According to PET-OMAD-S (machine-learned potential), rhombohedral Ga5N3Sb2 (R3m, No. 160) has a volume of 16 Å³/atom.
According to PBEsol, orthorhombic Mn2LaSi2N (Cmmm, No. 65) has a volume of 14 Å³/atom.
At the PET-OMat-S (machine-learned potential) level, tetragonal Ni2Ce3B2N3 (I4/mmm, No. 139) (-1% biaxial strain in the (001) plane) shows a volume of 13 Å³/atom. When unstrained Ni2Ce3B2N3 (I4/mmm) is measured, the volume is 13.01 Å³/atom (diffraction).
According to r2SCAN+rVV10, orthorhombic NiTiSc (Pnma, No. 62) has a volume of 17 Å³/atom.
At the HSE06 level, rhombohedral TaLi3S3Te (R3m, No. 160) shows a volume of 30 Å³/atom.
At the SevenNet-0 (machine-learned potential) level, HgIrF6 (R-3) shows a volume of 15 Å³/atom.
According to HSE06+D3, triclinic C9H6AuClN3PS3 (P-1, No. 2) (at 2 GPa) has a volume of 13 Å³/atom. Experimentally, C9H6AuClN3PS3 (P-1) at ambient pressure has a volume of 14.03 Å³/atom (100 K, diffraction).
According to PBEsol, Ta (R-3m) has a volume of 18 Å³/atom. As measured, Ta (P-421m) has a volume of 18.44 Å³/atom (295 K, diffraction).
According to HSE06, orthorhombic ZnHgCd2Se4 (Amm2, No. 38) has a volume of 28 Å³/atom.
According to rSCAN, cubic Cu2Ge (Fm-3m, No. 225) has a volume of 15 Å³/atom.
According to rev-vdW-DF2, monoclinic VSeS (Pm, No. 6) (spins ferromagnetic) has a volume of 18 Å³/atom.
At the PET-OMat-S (machine-learned potential) level, monoclinic Sn6Ag2AuPd (P2, No. 3) (-1.6% uniaxial strain along [100]) (remark: doubtful: it relaxed to a cell whose proportions differ from the given one's by over 8%) shows a volume of 24 Å³/atom.
At the PBEsol level, trigonal Cu5AgRu2 (P3m1, No. 156) (-3% uniaxial strain along [0001]) shows a volume of 13 Å³/atom.
At the r2SCAN level, tetragonal RhK3O4 (I4/mmm, No. 139) shows a volume of 17 Å³/atom.
At the r2SCAN level, BaCa3O4 (Cmmm) (at 4.5 GPa) shows a volume of 15 Å³/atom.
At the PBEsol level, rhombohedral In5N2As2Sb (R3m, No. 160) shows a volume of 24 Å³/atom.